Q: What does HSE06 give for Mg2AgF5 in Cmcm?
A: The computed largest E_g near the Fermi energy is 4.329 eV and the computed electronic gap between occupied and empty levels is 4.329 eV.

Task: estimate the HSE06 result for InKSe in Cmcm, no. 63.
Answer: computed minimum vertical band gap 0.573 eV and reciprocal of the direction-averaged inverse hole effective mass 0.121 m_e

Q: What does GGA-PBEsol give for a substitutional Ni impurity at the Pt site (Ni_Pt) (site 2 of 3) in Pt5Fe in C2/m, no. 12 (substituted fraction x = 1/40) (remark: doubtful)?
A: The substitutional energy is 0.11 eV.

Task: estimate the r2SCAN+rVV10 result for a substitutional Ti impurity at the W site (Ti_W) in 2H-WTe2 (with 5.56% titanium) (remark: doubtful: the moment doesn't fit the electron count, so bands are partly filled on this k-mesh).
Answer: computed largest E_g near the Fermi energy 0.761 eV and computed electronic gap between occupied and empty levels 0.000 eV
In experiments on WTe2 (1T' monolayer, Pmn21), the band gap is 0.06 eV (monolayer, film, ARPES).

Q: What does r²SCAN give for a (11-20) slab of NiPtRu2 in R3m, no. 160 (slab thickness = 6.7 Å)?
A: The average distance from each atom to its closest neighbor is 2.496 angstrom, the vertical distance between the film's topmost and bottommost nuclei is 5.325 angstrom and the minimum atomic pair distance r_min is 2.409 angstrom.

Task: estimate the r2SCAN+rVV10 result for MnBiO4 in I41/amd.
Answer: net magnetization 0.33 Bohr magnetons per atom

Task: estimate the MACE-MPA-0 (machine-learned potential) result for CoRuHfSc in P4mm, no. 99.
Answer: formation energy from the elements -0.58 eV per atom

Task: estimate the PBEsol+D3(BJ) result for the (0001) surface of Cu3In in P63/mmc (10.7 Å film).
Answer: computed band gap 0.00 eV

Q: What does HISS give for a (1 1 0) slab of ordered Hf0.2Zr0.8Zn in P4/mmm, no. 123 (slab thickness = 9.3 Å)?
A: The vacuum work function is 4.22 eV.

Q: What does GGA-PBEsol give for a neutral Au vacancy in Au2In6Sn in P-3m1 (36-atom cell, from the pure elements)?
A: The formation enthalpy is 1.26 eV.

Task: estimate the r²SCAN result for a substitutional Si impurity at the Al site (Si_Al) (7-fold site) in Al3LaGe2 in P63/mmc, no. 194 (substituted fraction x = 1/18).
Answer: substitutional energy 0.54 eV

Task: estimate the GGA-PBEsol result for the neutral Ni self-interstitial (Ni_i) in Al5NiPt3 in P3m1, no. 156 (36-atom host supercell, chemical potentials taken from the elemental phases).
Answer: formation enthalpy -1.25 eV

Task: estimate the GGA-PBEsol result for chalcopyrite SnCdSb2.
Answer: elastic stiffness coefficient c44 24.47 GPa, ν_H 0.312, longitudinal wave speed c_L in a polycrystal 3.429 km s⁻¹, transverse acoustic velocity v_T in polycrystalline form 1.791 km s⁻¹ and θ_D from elastic constants 183.7 K

Q: What does r²SCAN give for a neutral W vacancy in WFeIr6 in P4/mmm (32-atom cell)?
A: The DOS within ~0.4 eV of E_F is 0.793 states/eV per atom, the total magnetization of the cell is 0.000 μ_B and the maximum site-projected spin moment is 3.375 μ_B.

Q: What does PBEsol+SOC give for the (110) surface of TaNbGe4 in C2/m (9.4 Å film)?
A: The DOS within ~0.2 eV of E_F is 0.571 states/eV per atom.

Task: estimate the LDA result for KHI2 in I4/mcm, no. 140.
Answer: reciprocal of the direction-averaged inverse hole effective mass 0.632 m_e, G_H 6.73 GPa, Young's modulus (Voigt–Reuss–Hill average) 17.76 GPa, elastic stiffness coefficient c11 33.32 GPa and elastic stiffness coefficient c12 17.24 GPa

Q: What does GGA-PBEsol give for a substitutional P impurity at the O site (P_O) (site 4 of 4) in W2InLiO8 in C2/c, no. 15 (substituted fraction x = 1/32)?
A: The total magnetization of the cell is 1 μ_B and the maximum site-projected spin moment is 0.384 μ_B.

Task: estimate the GGA-PBEsol result for a neutral vacant Cu site (Va_Cu) in Cu2MgBa2 in P4/mbm, no. 127 (40-atom host supercell, chemical potentials taken from the elemental phases) (remark: doubtful: the cells may differ in a second way, such as a distortion that only some of them made, so their differences needn't come from the stated change).
Answer: formation enthalpy -0.18 eV

Task: estimate the rVV10 result for a free-standing 2D crystal of Sb2S2Te in R3m, no. 160 (1L).
Answer: average electron effective mass 0.13 m_e

Q: What does r²SCAN give for a thin (100)-oriented layer of Ni8Nb (approx. thickness: 11 Å, orientation: {110} (parent cubic basis), substitution: Pd for outermost Ni) (remark: doubtful)?
A: The vacuum work function is 4.75 eV.

Q: What does optB88-vdW give for Al3Rh3Ir2CoTi3 in Imm2, no. 44 (remark: doubtful: it includes the strain energy of another functional's geometry)?
A: The formation energy from the elements is -0.94 eV per atom.

Q: What does rVV10 give for a neutral Al-on-Sc antisite in ScAuAl in P-62c (36-atom cell)?
A: The DOS within ~0.4 eV of E_F is 0.462 states/eV per atom.

Q: What does r2SCAN+rVV10 give for a substitutional Ag impurity at the Al site (Ag_Al) in Al6Ge5 in R-3c, no. 167 (substituted fraction x = 1/24) (remark: doubtful)?
A: The substitutional energy is 1.13 eV.

Task: estimate the optPBE-vdW result for a neutral vacant N site (Va_N) (next to 3 Ga and 1 Y) in AlGa6YN8 in P-42m, no. 111 (32-atom host supercell, chemical potentials taken from the elemental phases) (remark: doubtful: it includes the strain energy of another functional's geometry).
Answer: formation enthalpy 2.62 eV